According to PBEsol, the PbBi(001) surface (Fm-3m) (film thickness 16.0 Å) has a γ_surf of 0.32 J/m².
According to LDA, InAlGa2As4 (P-42m) has a Γ-point frequency of the computational cell's topmost phonon branch of 355.5 1/cm and a ΔH_mix relative to InGa3As4 (P-43m) and InAl3As4 (P-43m) of 2.031 meV atom⁻¹.
At the HSEsol level, sulvanite-type copper tantalum sulfide shows a computed band-gap energy of 2.96 eV. In experiments on it, the optical gap is 2.7 eV (at an unstated temperature, by optical absorption).
At the RPBE level, a (111)-oriented film of Ni3Ga (~8 Å thick, outermost Ga replaced by Al) shows an electronic density of states near the Fermi level (within about 0.2 eV) of 0.956 states/eV per atom, a spin polarization ratio near the Fermi energy of -44.04 % and a largest on-site spin moment of 0.292 μ_B.